DFT results

compound & space group & system & method & result & measured \\
\hline
In$_{2}$O$_{6}$W & P2$_{1}$2$_{1}$2$_{1}$ & - & DFT (r2SCAN) & volume per atom 12 Å³ per atom & - \\
Au$_{4}$Mn$_{3}$Pd$_{2}$ & P$\bar{1}$ & - & DFT (r2SCAN) & density of states at the Fermi level 0.31 per eV per atom & - \\
C$_{4}$H$_{10}$N$_{4}$Na$_{2}$O$_{7}$ & P$\bar{1}$ & - & r2SCAN+rVV10 & C 2p electron count per atom (filled states) 2.7; band center ε_2p − E$_{VBM}$ of occupied C states -5.54 eV; O 2p electron count per atom (filled states) 4.7; band center ε_2p − E$_{VBM}$ of occupied O states -3.69 eV; N 2p electron count per atom (filled states) 2.6; band center ε_2p − E$_{VBM}$ of occupied N states -5.57 eV & - \\
AuCa$_{5}$Rh$_{2}$ & I4/mcm & - & DFT (r2SCAN) & shear elastic modulus 17.3 GPa; Young's modulus (Y) 45.6 GPa; Poisson's ratio ν 0.32; volumetric mass density 4.87 g/cm3; K 40.2 GPa; universal anisotropy index A^U 0.58 & - \\
AsNiTa$_{4}$ & I422 & - & DFT (r2SCAN) & CIELAB lightness L* 76; a* value 2; b* (CIELAB color) -2; chroma C* 2 & - \\
CsF$_{6}$HgY & Imma & - & DFT (r2SCAN) & volume per atom 22 Å³ per atom & - \\
Nb$_{5}$Si$_{3}$ & I4/mcm & - & DFT (r2SCAN) & avg. Bader vol. (Nb) 15.0 Å3; avg. Bader vol. (Si) 17.6 Å3 & - \\
Zr2Pt2Ge & P4/mbm & - & DFT (r2SCAN) & bulk elastic modulus 163 GPa & - \\
Ba2Ca6Rh & Fm-3m & - & DFT (r2SCAN) & volume per atom 43 Å³ per atom & - \\
Ca$_{2}$IrLa & Cmcm & - & r2SCAN+rVV10 & unscreened Drude plasma energy 1.90 eV; lowest of the three principal unscreened plasma energies 1.78 eV; lowest plasmon excitation energy 11.01 eV; quasi-static Q$_{LSPR}$ (−ε$_{1}$/ε$_{2}$) at 633 nm 0.13; fraction of incident sunlight absorbed by an opaque specimen 46 %; luminous transmittance of a 10 nm thick film 37 % & - \\
SrAcCuO$_4$ & Cmcm & - & DFT (r2SCAN) & hole effective mass along a 0.29 m_0; hole eff. mass (c direction) 0.30 m_0 & - \\
CsI$_{6}$KTc & P312 & - & hybrid DFT (HSE06) & theoretical band gap 2.2 eV & - \\
Li2FeP2O7 & P21 & - & r2SCAN+U & avg. Bader vol. (Li) 3.4 Å3; avg. Bader vol. (Fe) 9.6 Å3; avg. Bader vol. (P) 2.8 Å3; avg. Bader vol. (O) 16.5 Å3 & - \\
EuMn$_{2}$Sb$_{2}$ & P$\bar{3}$m1 & - & r2SCAN+rVV10 & volume per atom 27 Å³ per atom & volume = 27.71 Å³/atom (diffraction) \\
F$_{6}$PuRbTl & P$\bar{3}$1c & - & r2SCAN+U & mean net atomic charge of Rb from Bader analysis 0.92 e; mean net atomic charge of Tl from Bader analysis 0.91 e; mean net atomic charge of Pu from Bader analysis 2.72 e; mean net atomic charge of F from Bader analysis -0.76 e & - \\
O$_{2}$Si & P2$_{1}$2$_{1}$2$_{1}$ & - & DFT (r2SCAN) & m$_{e}$* along c 0.54 m_0; electron effective mass along the a axis 0.56 m_0; m$_{e}$* along b 0.56 m_0 & O2Si (amorphous): electron mass = 0.5 m_e (film, tunnelling effective mass, thermally grown thin oxide, Fowler-Nordheim tunnelling) \\
CIn$_{2}$NY$_{4}$ & P$\bar{3}$m1 & - & DFT (r2SCAN) & shortest Y–N distance 2.46 Å; shortest Y–C distance 2.47 Å; shortest Y–In distance 3.32 Å & - \\
Al$_{9}$Ir$_{2}$Sr & P6/mmm & - & DFT (r2SCAN) & theoretical energy gap including spin-orbit interaction 0.00 eV & - \\
AgRuH2Cl8 & P-1 & - & r2SCAN+rVV10 shifted to the HSE06 gap & theoretical onset energy in excess of the band gap E$_{g}$ 0.27 eV; direct absorption onset at α = 10 μm⁻¹ 1.07 eV; direct absorption coefficient at 589 nm 13 per μm; ideal solar conversion efficiency of a 0.5 micron thick PV cell without phonon-assisted absorption 20.9 % & - \\
Sr3Pd3In8 & Immm & - & DFT (r2SCAN) & shortest Pd–In distance 2.74 Å; shortest Sr–Pd distance 3.24 Å; shortest Sr–In distance 3.40 Å & - \\
AlCuGe$_{2}$Sr & I$\bar{4}$m2 & - & DFT (r2SCAN) & interband contribution to ε$_{2}$ at 0.5 eV 22; interband contribution to ε$_{2}$ at 0.75 eV 17; interband contribution to ε$_{2}$ at 1 eV 17; interband contribution to ε$_{2}$ at 1.25 eV 17; interband contribution to ε$_{2}$ at 1.5 eV 20; interband contribution to ε$_{2}$ at 2 eV 19 & - \\
Br$_{9}$Cs$_{3}$Mg$_{2}$Pu & P$\bar{3}$m1 & - & hybrid DFT (HSE06) & theoretical band gap 0.9 eV & - \\
MnFeRhSi & F-43m & - & DFT (r2SCAN) & formation energy -0.4 eV/atom & - \\
P$_{2}$SbY$_{3}$ & P$\bar{3}$m1 & Mössbauer hyperfine parameters of 121Sb & DFT (r2SCAN) & Sb isomer shift relative to InSb 1.28 mm/s; Sb quadrupole coupling constant 0.86 mm/s; V$_{zz}$ at the Sb nucleus -1.96 ×10²¹ V/m²; asymmetry parameter of the electric field gradient at Sb 0.00 & - \\
SSe$_{3}$Si$_{2}$ & Cm & - & r2SCAN+rVV10 shifted to the HSE06 gap & direct absorption onset at α = 1 μm⁻¹ 3.63 eV; theoretical onset energy in excess of the band gap E$_{g}$ 0.73 eV; direct absorption onset at α = 10 μm⁻¹ 4.17 eV; direct absorption coefficient at 589 nm 0.00 per μm; ideal solar conversion efficiency of a 0.5 micron thick PV cell without phonon-assisted absorption 0.9 % & - \\
MgPd$_{4}$SnZn$_{2}$ & P4/mmm & - & DFT (r2SCAN) & PDOS(E$_{F}$) of palladium 4d orbitals per eV per atom of Pd 0.21; PDOS(E$_{F}$) of zinc 3d orbitals per eV per atom of Zn 0.006; PDOS(E$_{F}$) of tin 5s orbitals per eV per atom of Sn 0.095; PDOS(E$_{F}$) of tin 5p orbitals per eV per atom of Sn 0.47 & - \\
F$_{6}$VY & Fm$\bar{3}$m & - & r2SCAN+U & valence band effective density of states N$_{v}$ at 300 K 1.5e+21 per cm³; VB1–VB2 splitting in the spin channel of the VBM 0.00 eV & - \\
Ni$_{2}$RhSb & C2/m & - & DFT (r2SCAN) & avg. Bader vol. (Ni) 11.3 Å3; avg. Bader vol. (Rh) 15.4 Å3; avg. Bader vol. (Sb) 16.2 Å3 & - \\
MoO$_{6}$Sc$_{2}$ & P4$_{2}$/mnm & - & DFT (r2SCAN) & 11 component of the elastic stiffness tensor in Voigt notation 247 GPa; 12 component of the elastic stiffness tensor in Voigt notation 177 GPa; 13 component of the elastic stiffness tensor in Voigt notation 130 GPa; 33 component of the elastic stiffness tensor in Voigt notation 419 GPa; 44 component of the elastic stiffness tensor in Voigt notation 86.4 GPa; 66 component of the elastic stiffness tensor in Voigt notation 181 GPa & - \\
P$_{4}$Rh$_{2}$Sr & I4/mmm & - & DFT (r2SCAN) & volume per atom 18 Å³ per atom & - \\
La$_{2}$Sc$_{2}$Y$_{5}$ & P$\bar{1}$ & - & DFT (r2SCAN) & volume per atom 32 Å³ per atom & - \\
CaFeN$_{4}$Zr$_{2}$ & Cmcm & - & DFT (r2SCAN) & mean net atomic charge of Ca from Bader analysis 1.50 e; mean net atomic charge of Fe from Bader analysis 1.08 e; mean net atomic charge of Zr from Bader analysis 2.21 e; mean net atomic charge of N from Bader analysis -1.75 e & - \\